DFT results

compound	symmetry	case	functional	remark	result	observed
KCdGaS3	P2221	-	DFT-r2SCAN	-	crystal density 3.33 g/cc	-
hexagonal sodium fluoride	P6₃/mmc, hexagonal	-	DFT-HSE06	-	theoretical minimum vertical gap between the valence and conduction bands 8.53 eV	NaF (Fm-3m): band gap 11.5 eV
rhombohedral Fe₂CoGeO₆	R3, rhombohedral	transition: Curie	r²SCAN+U fit to orders	-	Weiss constant from a fit to ordered spin states -232 K	-
monoclinic FeSeS	P2₁/c, monoclinic	no spin	DFT-r2SCAN	-	atomic volume 15 Å³/atom	-
tetragonal NiRb₂F₄	I4/mmm, tetragonal	-	r²SCAN+rVV10	-	atomic volume 16 Å³/atom	-
Co3Ti2Br12	Cm	-	r²SCAN+U+rVV10	the magnetic order is undecided	magnetization M 0.6 μ_B/atom	-
zinc-blende FeN	F-43m	-	DFT-PBEsol	-	atomic volume 9 Å³/atom	volume 9.99 Å³/atom (diffraction)
HgPtO2	P21/c	-	DFT-HSE06	-	theoretical minimum vertical gap between the valence and conduction bands 2.23 eV	-